Q: What does r2SCAN give for Cu2BeSnS4 [I-42m, No. 121]?
A: The density is 4.34 g/cm³, the energy above competing phases is 26 meV/atom and the cohesive energy is 3.94 eV/atom.

Task: estimate the r2SCAN result for Mn5Si3-type Zr5Si3.
Answer: formation energy -0.87 eV per atom
Measurements on it find a formation enthalpy of -576.1 kJ/mol (hexagonal).

Q: What does r²SCAN+rVV10 give for the (0001) surface of Rb2NaP [P63/mmc]?
A: The ionization potential is 1.81 eV.

Task: estimate the r2SCAN result for In2MoO4(TeO3)2 [P21/c, No. 14].
Answer: density 5.92 g/cm³, energy above competing phases 6 meV/atom and cohesive energy 4.52 eV/atom

Task: estimate the AFQMC on the volume (with the RPA's size correction) result for dolomite-type barium titanium borate.
Answer: bulk modulus by AFQMC 87.9 GPa, volume by AFQMC 11.94 Å³ per atom and correction by AFQMC to the volume -0.8 %
As measured, BaTi(BO3)2 (R-3) has a volume of 11.92 Å³/atom (diffraction).

Q: What does r2SCAN give for calcium sulfhydrate [Pnnm, No. 58]?
A: The density is 1.81 g/cm³, the energy above competing phases is 17 meV/atom and the cohesive energy is 3.60 eV/atom.

Q: What does r2SCAN give for NaBeAsO4 [I-4]?
A: The net magnetic moment is 0.00 μB per atom.

Q: What does r2SCAN give for NaLaTa2O7 [I-4m2]?
A: The density is 6.54 g/cm³, the energy above competing phases is 58 meV/atom and the cohesive energy is 6.89 eV/atom.

Q: What does r²SCAN+rVV10 give for Ge2TeS [P21/m, No. 11]?
A: The net magnetic moment is 0.00 μB per atom.

Q: What does r²SCAN+rVV10 give for LiHC2O2 [P-1, No. 2]?
A: The density is 1.87 g/cm³, the energy above competing phases is 162 meV/atom and the cohesive energy is 5.31 eV/atom.

Q: What does r2SCAN give for ReCoBe [Imma, No. 74]?
A: The volume is 10.6 Å³ per atom.

Task: estimate the r2SCAN result for Sr2(O2)F2 [C2/m, No. 12].
Answer: density 4.32 g/cm³, energy above competing phases 9 meV/atom and cohesive energy 5.00 eV/atom